Formula & Symmetry & System & expt. & Functional & Result \\
\hline
tetragonal ordered Hf$_{0.5}$Ti$_{0.5}$N & P4/mmm & -1.6% uniaxial strain along [110] & - & PET-OMat-S (machine-learned potential) & lowest zone-center optical phonon frequency (negative if imaginary) 188.4 cm-1 \\
rhombohedral In$_2$GaAlO$_6$ & R3 & - & - & DFT-PBE & length of lattice vector a 5.227 angstrom; lattice parameter c 14.22 angstrom; theoretical density 6.251 g/cc; average nearest-neighbor distance ⟨d$_{NN}$⟩ 1.983 angstrom \\
tetragonal AuNi$_2$ & I4/mmm & spins ferromagnetic & - & DFT-PBEsol & electronic density of states near the Fermi level (within about 0.4 eV) 1.284 states/eV per atom; near-E$_F$ spin polarization -51.82 %; largest on-site spin moment 0.481 μ_B \\
cubic CaAu$_2$Cd & Fm$\bar{3}$m & - & - & optB88-vdW & electronic density of states near the Fermi level (within about 0.2 eV) 0.389 states/eV per atom; Fermi velocity averaged over the Fermi surface 9.062 10⁵ m/s; isotropic shear modulus μ (Hill approximation) 17.97 GPa; VRH-averaged elastic modulus E 49.54 GPa; elastic stiffness coefficient c$_{11}$ 81.27 GPa; elastic stiffness coefficient c$_{12}$ 61.35 GPa \\
CSi3 & P3m1 & - & - & DFT (LDA) & lowest zone-center optical phonon frequency (negative if imaginary) 135.5 cm-1 \\
face-centered cubic Hf & - & - & Hf (phase not stated): band gap = 0 eV (a metal, no gap) & PBE+SOC & theoretical band gap E$_g$ 0.00 eV \\
orthorhombic CuSbS$_2$ & Amm2 & - & CuSbS2 (Pnma): volume = 20.70 Å³/atom (diffraction) & DFT-PBEsol & cell volume per atom 18.5 A^3/atom \\
trigonal Zr$_2$MoN$_3$ & P$\bar{3}$m1 & - & - & DFT-PBE & electronic density of states near the Fermi level (within about 0.2 eV) 0.522 states/eV per atom \\